First-principles data

Crystal & Space group & Method & Result & experimental value \\
\hline
chalcopyrite silver aluminum sulfide & #122 & rev-vdW-DF2 & lattice constant a 5.717 angstrom; c-axis length 10.396 angstrom & a = 5.707, c = 10.28 Å (chalcopyrite, 298 K) \\
SrAl2O4 & P21 & vdW-DF3-opt2 & lattice constant a 5.186 angstrom; cell parameter along the b axis 8.813 angstrom; c-axis length 8.420 angstrom; β 93.60 degrees & a = 8.444, b = 8.822, c = 5.16 Å (298 K, powder diffraction, on the paper's own axes) \\
ilmenite (iron(II) titanate) & - & rVV10 & lattice constant a 5.106 angstrom; c-axis length 14.095 angstrom & a = 5.093, c = 14.055 Å (ilmenite, 298 K, X-ray diffraction) \\
Au$_2$Lu & #139 & rVV10 & lattice constant a 3.705 angstrom; c-axis length 9.071 angstrom & a = 3.623, c = 8.875 Å (MoSi2 type) \\
pentatitanium trisilicide & #193 & r2SCAN+D4 & lattice constant a 7.430 angstrom; c-axis length 5.095 angstrom & a = 7.465, c = 5.162 Å (Mn5Si3 type (D8_8), exact alloy composition not known) \\
antifluorite sodium oxide & - & DFT (r2SCAN) & lattice constant a 5.524 angstrom & a = 5.55 Å (fluorite, X-ray diffraction) \\
D024 Pd$_3$Ti & - & vdW-DF-cx & lattice constant a 5.480 angstrom; c-axis length 8.950 angstrom & a = 5.489, c = 8.964 Å (DO24) \\
high-temperature Ge$_3$Ru$_2$ & - & SCAN & lattice constant a 5.703 angstrom; c-axis length 9.217 angstrom & a = 5.709 Å (tetragonal Ru2Si3 type, x-ray diffraction) \\
scheelite-type strontium tungstate & - & r2SCAN+rVV10 & lattice constant a 5.404 angstrom; c-axis length 11.838 angstrom & a = 5.41, c = 11.92 Å (H0_4 type) \\
β-AuTi$_3$ & #223 & r2SCANh & lattice constant a 5.084 angstrom & a = 5.094 Å (A15) \\
Ir2S3 & Pbcn & vdW-DF-cx & lattice constant a 8.459 angstrom; cell parameter along the b axis 6.016 angstrom; c-axis length 6.142 angstrom & - \\
La$_5$Si$_3$ & #140 & PBE+D3 & lattice constant a 7.925 angstrom; c-axis length 13.581 angstrom & a = 7.95 Å \\